| formula | symmetry | case | experiment | functional | remark | result |
|---|---|---|---|---|---|---|
| GaAlN2 | Cm | - | - | r2SCAN meta-GGA | - | calculated maximum bandgap in the neighbourhood of the Fermi energy 3.387 eV; calculated gap between the highest occupied and lowest unoccupied levels 3.387 eV |
| Cd3SSe2 | I-4m2 | neutral Cd vacancy (next to 4 Se), 30-atom cell | - | DFT (PBEsol) | doubtful: the moment doesn't fit the electron count, so bands are partly filled on this k-mesh | calculated maximum bandgap in the neighbourhood of the Fermi energy 0.684 eV; calculated gap between the highest occupied and lowest unoccupied levels 0.000 eV |
| dolomite-type BaB2TiO6 | R-3 | - | - | AM05 | - | calculated maximum bandgap in the neighbourhood of the Fermi energy 2.481 eV; calculated gap between the highest occupied and lowest unoccupied levels 2.481 eV |
| ScAlN2 | Pmmm | neutral v_Al center, biaxially strained by +1.6% in the (100) plane ({110} in cubic notation), cell of 64 atoms | - | DFT (PBEsol) | - | calculated maximum bandgap in the neighbourhood of the Fermi energy 0.654 eV; calculated gap between the highest occupied and lowest unoccupied levels 0.000 eV |
| Ge4Se3S | - | As_S center in a sheet, 1 of 4 replaced | - | HSE06 hybrid DFT | - | calculated maximum bandgap in the neighbourhood of the Fermi energy 1.089 eV; total spin magnetic moment of the cell 1 μ_B; maximum site-projected spin moment 0.095 μ_B |
| normal spinel magnesium aluminate | - | - | - | r2SCAN meta-GGA | - | calculated maximum bandgap in the neighbourhood of the Fermi energy 6.195 eV; calculated gap between the highest occupied and lowest unoccupied levels 6.195 eV |
| Mg4GeSiO8 | Ima2 | - | - | DFT (PBE) | - | calculated maximum bandgap in the neighbourhood of the Fermi energy 3.449 eV; calculated gap between the highest occupied and lowest unoccupied levels 3.449 eV |
| TaNbO5 | Pm | - | - | AM05 | - | calculated maximum bandgap in the neighbourhood of the Fermi energy 1.684 eV; calculated gap between the highest occupied and lowest unoccupied levels 1.684 eV |
| ScGaAl2N4 | Pmm2 | - | - | RPBE | - | calculated maximum bandgap in the neighbourhood of the Fermi energy 1.669 eV; calculated gap between the highest occupied and lowest unoccupied levels 1.669 eV |
| HCdOCl | P6_3mc | Br_Cl center, 1 of 8 replaced | - | DFT (PBEsol) | - | calculated maximum bandgap in the neighbourhood of the Fermi energy 2.110 eV; calculated gap between the highest occupied and lowest unoccupied levels 2.110 eV |
| In2SeS | P-6m2 | - | - | PBE+D3(BJ) | - | calculated maximum bandgap in the neighbourhood of the Fermi energy 0.527 eV; calculated gap between the highest occupied and lowest unoccupied levels 0.527 eV |
| WMoSe4 | C2/m | vanadium substitutional on molybdenum, 1 of 4 replaced | Mo0.5W0.5Se2 (monolayer, P63/mmc): optical gap 1.65 eV (monolayer, 12 K, photoluminescence) | DFT (PBE) | doubtful: the moment doesn't fit the electron count, so bands are partly filled on this k-mesh | calculated maximum bandgap in the neighbourhood of the Fermi energy 0.599 eV; calculated gap between the highest occupied and lowest unoccupied levels 0.000 eV |